HgGaAlSe4 (I-4); DFT-r2SCAN; enthalpy of formation -0.72 eV/atom
Au3O2 (R-3m); DFT-PBEsol; volume 16.0 Å³ per atom
In2SnI4 (C2/m), at 0.5 GPa; DFT (LDA); volume 35.5 Å³ per atom
LaRuGe2 (R-3m), on the lattice of LaNiGe2; DFT-r2SCAN; ⟨d_NN⟩ 2.613 Å; average Ru-site bond length (6 nearest neighbors) 2.468 Å
Sc2NbB6 (P6/mmm); r²SCAN+rVV10; D(E) averaged from about 0.2 eV below to about 0.2 eV above E_F 0.170 states/eV per atom
chalcopyrite CuAlS2, +3% biaxial strain in the (110) plane, other dimensions held; DFT-r2SCAN (remark: without LO-TO splitting); highest optical phonon frequency at Γ 410 cm⁻¹ [experiment: unstrained CuAlS2 (I-42d): highest zone-centre phonon = 446 cm⁻¹ (single crystal, 300 K, Raman scattering)]
InGa2Al3N6 (P3m1); DFT-r2SCAN; lowest q = 0 optical phonon frequency ν_opt (minus sign if imaginary) 70.51 cm⁻¹; average lattice thermal conductivity at 300 K 99.14 W m-1 K-1; lattice thermal conductivity perpendicular to the c axis at 300 K 126.1 W m-1 K-1; orientation-averaged phonon thermal conductivity at 300 K for isotopically pure material 102.8 W m-1 K-1
CaZr2Ir2 (Fmmm); DFT-HSE06; D(E) averaged from about 0.4 eV below to about 0.4 eV above E_F 0.549 states/eV per atom; maximum zone-centre phonon frequency ω_max of the modelled cell 275.4 cm⁻¹
RbN3 (R-3m); DFT-PBEsol (remark: doubtful); direction-averaged hole mass m_h (harmonic mean) 2.163 m_0
InGa2AlSb4 (I-42m); DFT-r2SCAN (remark: without LO-TO splitting); highest optical phonon frequency at Γ 320 cm⁻¹
VCo (P2_1/m); DFT-HSE06; D(E) averaged from about 0.2 eV below to about 0.2 eV above E_F 0.563 states/eV per atom; mean magnitude of the group velocity on the Fermi surface 4.650 10⁵ m/s
Sc2IrCo (Fm-3m); PET-OMat-S (machine-learned potential); volume 16.1 Å³ per atom
In3AlAs2Sb2 (P3m1), at 2 GPa; HISS+SOC; theoretical band gap 0.28 eV
Ti4SiC3 (Pm-3m); PET-MAD-S 1.6 (machine-learned potential); incompressibility 200 GPa
Na2Rh (Fm-3m); DFT-HSE06 (remark: doubtful: the run may have ended in a false, metastable or unconverged electronic or spin state); magnetization M 0.39 Bohr magnetons per atom
KNaCdS2 (P2/c); DFT-PBEsol; m_e* 0.33 m_0